First-principles data

## TiAlSnLaO6 (space group F-43m)
SCAN results
cell volume per atom: 11.4 A^3/atom

## MnFe3 (space group R-3m)
PET-OMat-S (machine-learned potential) results
cell volume per atom: 11.2 A^3/atom

## NiCu2Zn (space group P4/mmm), at 12 GPa
PET-OMAD-S (machine-learned potential) results
cell volume per atom: 10.7 A^3/atom
measured: NiCu2Zn (P4/mmm) at ambient pressure: volume 12.01 Å³/atom (diffraction)

## AlRuLa2O6 (space group Fm-3m)
GGA-PBEsol results
cell volume per atom: 11.4 A^3/atom

## ZnAgF3 (space group Pnma)
DFT-LDA results
cell volume per atom: 11.8 A^3/atom
measured: ZnAgF3 (Pm-3m): volume 11.77 Å³/atom (diffraction)

## B2 ScCd (space group Pm-3m)
r²SCAN results
cell volume per atom: 21.9 A^3/atom

## FePd (space group P63/mmc)
EAM (force field) results
cell volume per atom: 13.3 A^3/atom

## cementite-type Pd3P, -1.6% uniaxial strain along [010]
GGA-PBEsol results
cell volume per atom: 14.2 A^3/atom
measured: unstrained Pd3P (Pnma): volume 14.35 Å³/atom (diffraction)

## MnP-type PdGe (space group Pnma), +0.5% uniaxial strain along [100]
GGA-PBE results
cell volume per atom: 16.6 A^3/atom
measured: unstrained PdGe (Pnma): volume 15.75 Å³/atom (diffraction)

## Pt3TiSi3Ge (space group Pm)
MACE-MPA-0 (machine-learned potential) results
cell volume per atom: 15.6 A^3/atom

## ReMo3S4Te4 (space group Pm), +1.6% biaxial strain in the (001) plane
rev-vdW-DF2 results
cell volume per atom: 21.7 A^3/atom

## ZrTaSi2 (space group R-3m), -1% biaxial strain in the (0001) plane
MACE-MPA-0 (machine-learned potential) results
cell volume per atom: 17.8 A^3/atom

## PdSeS (space group P21/c), -1% uniaxial strain along [001]
rev-vdW-DF2 results
cell volume per atom: 20.6 A^3/atom

## NiPtCo3Fe5 (space group Amm2), +1% biaxial strain in the (001) plane
GGA-PBEsol results
cell volume per atom: 11.4 A^3/atom

## ZrHfO4 (space group Pc)
MACE-MPA-0 (machine-learned potential) results
cell volume per atom: 11.5 A^3/atom

## Ti2CO2 (space group I-4m2), +2% uniaxial strain along [100]
PET-MAD-S 1.6 (machine-learned potential) results
cell volume per atom: 12.7 A^3/atom